Simulation summary

nickel orthotellurate in R3 / DFT (PBEsol) (remark: not the ground state; without LO-TO splitting) / highest-frequency Γ mode without LO–TO splitting: 571 cm^-1 [lab value: highest zone-centre phonon = 693 cm⁻¹ (single crystal, 4 K, polarized Raman)]
In2PAs in P-4m2 / rSCAN (remark: without LO-TO splitting) / highest-frequency Γ mode without LO–TO splitting: 294 cm^-1
Ge3C in P3m1 / GFN1-xTB (tight binding) (remark: without LO-TO splitting) / highest-frequency Γ mode without LO–TO splitting: 580 cm^-1
Ni6GaSi2 in P-62m / PET-OMat-S (machine-learned potential) (remark: without LO-TO splitting) / highest-frequency Γ mode without LO–TO splitting: 386 cm^-1
NaAg2Br2I in P3m1 / SevenNet-0 (machine-learned potential) (remark: without LO-TO splitting) / highest-frequency Γ mode without LO–TO splitting: 145 cm^-1
rhombohedral graphite (C) in R-3m, -2% biaxial strain in the (0001) plane / r2SCAN+rVV10 (remark: without LO-TO splitting) / highest-frequency Γ mode without LO–TO splitting: 1712 cm^-1 [lab value: unstrained C (diamond, Fd-3m): highest zone-centre phonon = 1331 cm⁻¹ (Raman)]
Ta2VMoP4 in Pm / PET-OMat-S (machine-learned potential) (remark: without LO-TO splitting) / highest-frequency Γ mode without LO–TO splitting: 418 cm^-1
LiPd2Cu in Fm-3m, at the lattice parameters of LiPd2Ge / PET-OMAD-S (machine-learned potential) (remark: without LO-TO splitting) / highest-frequency Γ mode without LO–TO splitting: 370 cm^-1
InGa2AlO6 in R3 / SevenNet-0 (machine-learned potential) (remark: without LO-TO splitting) / highest-frequency Γ mode without LO–TO splitting: 641 cm^-1
HfSi3C4 in P-4m2 / GFN1-xTB (tight binding) (remark: without LO-TO splitting) / highest-frequency Γ mode without LO–TO splitting: 723 cm^-1
LuMg2 in Fd-3m / DFT (PBEsol) (remark: without LO-TO splitting) / highest-frequency Γ mode without LO–TO splitting: 365 cm^-1
lithium bismuthate in C2/c / MACE-MPA-0 (machine-learned potential) (remark: without LO-TO splitting) / highest-frequency Γ mode without LO–TO splitting: 574 cm^-1
RuAl2 in I4/mmm, at 10 gigapascals / DFT (PBEsol) (remark: without LO-TO splitting) / highest-frequency Γ mode without LO–TO splitting: 479 cm^-1
YSc2Ga2N5 in R3m / MACE-MPA-0 (machine-learned potential) (remark: without LO-TO splitting) / highest-frequency Γ mode without LO–TO splitting: 607 cm^-1
zincblende beryllium selenide in F-43m, +2% [110] uniaxial strain / DFT (PBEsol) (remark: without LO-TO splitting) / highest-frequency Γ mode without LO–TO splitting: 508 cm^-1 [lab value: BeSe (F-43m): highest zone-centre phonon = 501 cm⁻¹ (film, Raman scattering)]
LiPtIn2 in Fm-3m / DFT (r2SCAN) (remark: without LO-TO splitting) / highest-frequency Γ mode without LO–TO splitting: 306 cm^-1
Mg2TiHfO6 in R3, at the lattice parameters of Mg2TiGeO6 / DFT (PBEsol) (remark: without LO-TO splitting) / highest-frequency Γ mode without LO–TO splitting: 741 cm^-1
Re in P63/mmc, +2% uniaxial strain along [0001] / DFT (PBEsol) (remark: without LO-TO splitting) / highest-frequency Γ mode without LO–TO splitting: 166 cm^-1
Cd2SSe in P-6m2, -1.2% (0001) biaxial strain / DFT (r2SCAN) (remark: without LO-TO splitting) / highest-frequency Γ mode without LO–TO splitting: 224 cm^-1
Cd5Pb3Te8 in Cm / PET-MAD-S 1.6 (machine-learned potential) (remark: without LO-TO splitting) / highest-frequency Γ mode without LO–TO splitting: 165 cm^-1
ScAlP2 in P4/mmm / SevenNet-l3i5 (machine-learned potential) (remark: without LO-TO splitting) / highest-frequency Γ mode without LO–TO splitting: 319 cm^-1
Tl2MnCoBr6 in P-3m1 / PET-OMat-S (machine-learned potential) (remark: without LO-TO splitting) / highest-frequency Γ mode without LO–TO splitting: 197 cm^-1
WGeSi in I4mm, at 6 gigapascals / PET-OMat-S (machine-learned potential) (remark: without LO-TO splitting) / highest-frequency Γ mode without LO–TO splitting: 365 cm^-1
TaSi3C2Ge2 in Cm / PET-OMAD-S (machine-learned potential) (remark: without LO-TO splitting) / highest-frequency Γ mode without LO–TO splitting: 941 cm^-1